We ran DFT (r2SCAN) on CuBSeS in I2<sub>1</sub>2<sub>1</sub>2<sub>1</sub>, orthorhombic (1/1 superlattice) and found that its reciprocal of the direction-averaged inverse hole effective mass is 0.656 mₑ and its median optical transition energy is 5.433 eV.
When Na<sub>2</sub>GeO<sub>3</sub> in Cmc2<sub>1</sub>, orthorhombic is calculated with DFT (r2SCAN) (remark: doubtful), the reciprocal of the direction-averaged inverse hole effective mass is 3.421 mₑ.
We ran rSCAN on In2Ga2P2AsSb in C2 (1 + 1 superlattice) and found that its reciprocal of the direction-averaged inverse hole effective mass is 0.114 mₑ.
When CdSiP2 (I-42d) is measured, the hole mass is 0.7 m_e (chalcopyrite). When CdSiP2 in I-42d is calculated with DFT (r2SCAN), the reciprocal of the direction-averaged inverse hole effective mass is 0.299 mₑ.
When Rb<sub>2</sub>ZrI<sub>3</sub>Br<sub>3</sub> in R3m, rhombohedral (1/1 superlattice) is calculated with hybrid DFT (HSE06), the reciprocal of the direction-averaged inverse hole effective mass is 0.814 mₑ.
When TiSiO<sub>4</sub> in I4<sub>1</sub>md, tetragonal is calculated with DFT (PBEsol), the reciprocal of the direction-averaged inverse hole effective mass is 1.539 mₑ.
When ordered ReAl0.5Ga0.5Si in P4mm ((1,1) superlattice) is calculated with DFT (r2SCAN) (remark: doubtful), the reciprocal of the direction-averaged inverse hole effective mass is 0.251 mₑ.
We ran DFT (r2SCAN) on BaSrO<sub>4</sub> in P-1, triclinic (2/2 superlattice) (remark: doubtful) and found that its reciprocal of the direction-averaged inverse hole effective mass is 3.044 mₑ.
We ran DFT (PBEsol) on Sc<sub>2</sub>AlGaN<sub>4</sub> in Pm, monoclinic (3/3 superlattice) (remark: doubtful) and found that its reciprocal of the direction-averaged inverse hole effective mass is 1.560 mₑ.
We ran DFT (PBEsol) on Hf<sub>2</sub>SiGeO<sub>8</sub> in I-4m2, tetragonal (1/1 superlattice) and found that its reciprocal of the direction-averaged inverse hole effective mass is 2.703 mₑ.
When MgPb<sub>2</sub>SnSe<sub>2</sub>S<sub>2</sub> in P2<sub>1</sub>/m, monoclinic (2/2 superlattice) is calculated with DFT (r2SCAN), the reciprocal of the direction-averaged inverse hole effective mass is 0.228 mₑ.
We ran r2SCAN+D3(BJ) on Zn2SeS in P-4m2 (2 + 2 superlattice) and found that its reciprocal of the direction-averaged inverse hole effective mass is 0.365 mₑ.
We ran DFT (r2SCAN) on CsScCdS3 in Cmcm (remark: doubtful: two programs disagree under PBEsol) and found that its reciprocal of the direction-averaged inverse hole effective mass is 0.649 mₑ.
We ran SCAN+rVV10 on ZnCd5SeSTe4 in P3m1 ((1,1) superlattice) and found that its reciprocal of the direction-averaged inverse hole effective mass is 0.240 mₑ.
When KInSb in C2/m, monoclinic is calculated with DFT (r2SCAN), the reciprocal of the direction-averaged inverse hole effective mass is 0.516 mₑ.
We ran DFT (PBEsol) on CsAuSeS in P2/m, monoclinic (4/4 superlattice) and found that its reciprocal of the direction-averaged inverse hole effective mass is 1.101 mₑ.
When HfAuIn in F-43m, cubic is calculated with WC, the reciprocal of the direction-averaged inverse hole effective mass is 0.544 mₑ.
When K<sub>2</sub>ZrTiO<sub>6</sub> in P2/m, monoclinic (2/2 superlattice) is calculated with hybrid DFT (HSE06) (remark: doubtful), the reciprocal of the direction-averaged inverse hole effective mass is 4.267 mₑ.
We ran hybrid DFT (HSE06) on BaSnN<sub>2</sub> in I-42d, tetragonal and found that its reciprocal of the direction-averaged inverse hole effective mass is 1.290 mₑ.
We ran DFT (PBEsol) on α-AgGaO2 in R-3m (remark: doubtful) and found that its reciprocal of the direction-averaged inverse hole effective mass is 0.650 mₑ.
We ran OFR2 on MgCdZn<sub>2</sub>Se<sub>4</sub> in Pmm2, orthorhombic and found that its reciprocal of the direction-averaged inverse hole effective mass is 0.341 mₑ.
When SrTiO<sub>3</sub> in Amm2, orthorhombic is calculated with DFT (r2SCAN) (remark: doubtful), the reciprocal of the direction-averaged inverse hole effective mass is 1.151 mₑ.
When Ba<sub>2</sub>GaNbO<sub>6</sub> in Fm-3m, cubic is calculated with r2SCAN+rVV10 (remark: doubtful), the reciprocal of the direction-averaged inverse hole effective mass is 1.343 mₑ.
In the lab, ZnSnAs2 (I-42d) shows a hole mass of 0.43 m_e (single crystal, 296 K, Seebeck and Hall data). When chalcopyrite ZnSnAs<sub>2</sub> in I-42d, tetragonal is calculated with hybrid DFT (HSE06), the reciprocal of the direction-averaged inverse hole effective mass is 0.099 mₑ.